{"formula": "orthorhombic Ge1 Sc3 Se2", "sg": "Immm, No. 71", "case": "-1.5% [100] uniaxial strain", "xc": "PBEsol", "volume per atom [Å³/atom]": 19.8}
{"formula": "TaNO", "sg": "C2/m", "case": "-3% uniaxial strain along [001]", "xc": "HISS+SOC", "calculated VBM–CBM gap [eV]": 4.05, "experiment": "unstrained TaNO (C2/m): band gap = 2.03 eV (powder, optical)"}
{"formula": "rhombohedral Hg1 Pb3 Se3 Te1", "sg": "R3m, No. 160", "xc": "HSE06", "calculated lowest direct bandgap [eV]": 0.992}
{"formula": "anti-CdI2-type Ti2O", "sg": "P-3m1, No. 164", "case": "-2% [1-100] uniaxial strain", "xc": "PBEsol", "remark": "without LO-TO splitting", "highest optical phonon frequency at Γ [cm-1]": 513}
{"formula": "Lu", "sg": "P63/mmc", "case": "+3% biaxial strain in the (11-20) plane", "xc": "rev-vdW-DF2", "DOS within ~0.2 eV of E_F [states/eV per atom]": 1.788, "mean Fermi velocity ⟨v_F⟩ [10⁵ m/s]": 2.780, "strain energy per atom [meV per atom]": 12.81, "average in-plane stress (tensile positive) [GPa]": 2.985}
{"formula": "Rh2O3(II)-type Ga2O3", "case": "-2% [001] uniaxial strain", "xc": "r²SCAN+rVV10", "volume per atom [Å³/atom]": 9.2, "experiment": "unstrained Ga2O3 (C2/m): volume = 10.44 Å³/atom (273 K, diffraction)"}
{"formula": "PtAlSn", "sg": "F-43m", "xc": "LDA", "volume per atom [Å³/atom]": 19.0}
{"formula": "RbMg4P2As", "sg": "P4/mmm", "case": "+3.6% uniaxial strain along [100], other dimensions held", "xc": "PBEsol+D3(BJ)", "min. optical phonon freq. at Γ (imag. as negative) [cm-1]": 45.12}
{"formula": "zinc-blende SrO", "sg": "F-43m", "xc": "LDA", "formation energy from the elements [eV/atom]": -2.87, "experiment": "SrO (Fm-3m): formation enthalpy = -592 kJ/mol (298 K, Kubaschewski thermochemical tables)"}
{"formula": "trigonal In2 N3 Sc1", "sg": "P-3m1, No. 164", "xc": "QSGW", "calculated VBM–CBM gap [eV]": 2.41}
{"formula": "tetragonal C1 Ga4 N2 O1", "sg": "I-42m, No. 121", "case": "lattice fixed to that of Al4CN2O", "xc": "r²SCAN+D4", "total (electronic + ionic) dielectric constant": 9.8}
{"formula": "Cs2SrMg2S4", "sg": "C2/m", "case": "-0.8% biaxial strain in the (001) plane", "xc": "PBEsol", "remark": "without LO-TO splitting", "highest optical phonon frequency at Γ [cm-1]": 389}
{"formula": "monoclinic Mo1 Se4 Zn1", "sg": "P2/c, No. 13", "xc": "PBEsol", "average distance from the Se site to its first coordination shell [Å]": 2.499}
{"formula": "CsCl-type RuAl", "case": "(110)-plane biaxial strain: +1.5%, cell clamped out of plane", "xc": "PET-MAD-S 1.6 (machine-learned potential)", "strain energy per atom [meV per atom]": 8.387, "average in-plane stress (tensile positive) [GPa]": 6.512}
{"formula": "hexagonal Cl2 H1 Y1", "sg": "P63/mmc, No. 194", "xc": "r²SCAN+D3(BJ)", "volume per atom [Å³/atom]": 19.5}
{"formula": "monoclinic Ga1 Hf2 O1", "sg": "Cm, No. 8", "xc": "PBEsol", "calculated VBM–CBM gap [eV]": 0.00}
{"formula": "orthorhombic Al1 Ru2 Sc2", "sg": "Immm, No. 71", "case": "under biaxial strain of -0.8% in the (001) plane", "xc": "PET-OMat-S (machine-learned potential)", "min. optical phonon freq. at Γ (imag. as negative) [cm-1]": 120.3}
{"formula": "SrMg2P2", "sg": "P-3m1", "xc": "MS2", "formation energy from the elements [eV/atom]": -1.09}
{"formula": "monoclinic Ag3 Ga1 In2 O6", "sg": "C2/m, No. 12", "xc": "LDA", "electron band mass [m₀]": 0.33}
{"formula": "cubic Au3 Cr1", "sg": "Pm-3m, No. 221", "xc": "rVV10", "volume per atom [Å³/atom]": 17.9}
{"formula": "cubic O3 Pb1 W1", "sg": "Pm-3m, No. 221", "xc": "r2SCAN", "DOS within ~0.2 eV of E_F [states/eV per atom]": 0.405}
{"formula": "tetragonal Cl1 O3 Sc1 Sr2", "sg": "P4/nmm, No. 129", "case": "uniaxial ε_[110] = +3%, ε_⊥ = 0", "xc": "PBEsol", "strain energy per atom [meV per atom]": 7.965, "tension-positive uniaxial stress [GPa]": 5.040}
{"formula": "monoclinic Ag4 Sc1 Y1", "sg": "C2/m, No. 12", "case": "under biaxial strain of +0.5% in the (010) plane", "xc": "HSE06", "calculated VBM–CBM gap [eV]": 0.00}
{"formula": "Sn3S2Se4", "sg": "P-3m1", "case": "+3% biaxial strain in the (0001) plane", "xc": "rVV10", "remark": "doubtful: it relaxed to a cell whose proportions differ from the given one's by over 8%", "strain energy per atom [meV per atom]": 13.40, "average in-plane stress (tensile positive) [GPa]": 2.569}